Calculations on Ni4Ta2O9 (space group Pbcn) with derived from a Pourbaix diagram (r2SCAN+U, with tabulated energies of ions and oxides) yield a largest thermodynamic driving force for aqueous decomposition at pH 14 over the 0.6 to 1.5 V potential window, normalized per Ni atom of 0.36 eV.